First-principles data

[r²SCAN] YIn3Sc4Te4 (I4mm): enthalpy of formation = -0.6 eV per atom
[WC] YAuF6 (R-3) (remark: doubtful: it relaxed to a cell whose proportions differ from the given one's by over 8%): DOS within ~0.2 eV of EF = 1.131 states/eV per atom
[PBEsol] NbZr2TiN4 (Pmm2): Debye temperature derived from elastic moduli = 722.2 K
[HSE06] IrRh7 (Fm-3m) (remark: doubtful: it includes the strain energy of another functional's geometry): enthalpy of formation = 0.0 eV per atom
[PBEsol+D3(BJ)] RbLi2As (R-3m): volume per atom = 23 Å³ per atom
[MACE-MPA-0 (machine-learned potential)] LaFe2C2 (I4/mmm), (001) biaxial strain, ε = +4.5%: ΔE vs. the undeformed cell = 34.93 meV/atom, average in-plane stress (tensile positive) = 10.11 GPa
[PBEsol] MgZn2O3 (Imm2): calculated lowest direct bandgap = 1.428 eV [lab value: MgZn2O3 (alloy, P63mc): band gap 3.99 eV (film, optical transmission)]
[HSE06] MnAl (Cmcm) (remark: without LO-TO splitting): ω_max(Γ) = 363 cm-1
[rigid-ion Morse (force field)] ZrTiSi2O8 (Immm): volume per atom = 10 Å³ per atom
[r²SCAN] Mg5S3SeTe (Imm2), at 2 GPa: cell length a = 4.134 Å, unit-cell parameter b = 4.134 Å, unit-cell parameter c = 28.61 Å, mass density = 2.881 g/cm^3, avg. NN distance rNN = 2.483 Å, shortest Te–neighbor distance in the first coordination shell = 2.706 Å
[PBEsol] CuCrSe2 (R3m), at 15 GPa: calculated energy gap = 0.0 eV
[MACE-MPA-0 (machine-learned potential)] MoPt2Au2 (P-3m1), under uniaxial strain of +2% in the [1-100] direction, other dimensions fixed (remark: without LO-TO splitting): ω_max(Γ) = 153 cm-1
[HSE06] wurtzite ZnS, biaxially strained by +2% in the (10-10) plane, cell otherwise fixed: calculated lowest direct bandgap = 3.190 eV [lab value: unstrained ZnS (2H, P63mc): band gap 3.91 eV (2 K, gap at Gamma)]
[PET-MAD-S 1.6 (machine-learned potential)] InAlPSb (Pmm2), at 2 GPa: lattice thermal conductivity (κxx + κyy + κzz)/3 at 300 K = 19.07 W m-1 K-1, directionally averaged lattice thermal conductivity at 300 K without isotope scattering = 19.22 W m-1 K-1
[r²SCAN] BiRhF6 (R-3): conduction-band effective mass = 1.02 m_0
[HSE06] KScSe2 (R-3m): calculated energy gap = 2.3 eV